First-principles data

According to PBE0, CeB6 (Pm-3m) has a formation enthalpy of -0.6 eV per atom. As measured, it has a formation enthalpy of -351.46 kJ/mol, or -0.52038 eV/atom (298 K). At the PBEsol level, γ-Ni₃₁Si₁₂ shows a formation enthalpy of -0.6 eV per atom. Experimentally, it has a formation enthalpy of -1850 kJ/mol. According to OFR2, I₄STl₆ (#128) has a formation enthalpy of -0.6 eV per atom. In experiments on it, the formation enthalpy is -595 kJ/mol (at 298 K, by electromotive force measurements). According to HSE06+D3, Th3P4-type N₄Zr₃ has a formation enthalpy of -1.8 eV per atom.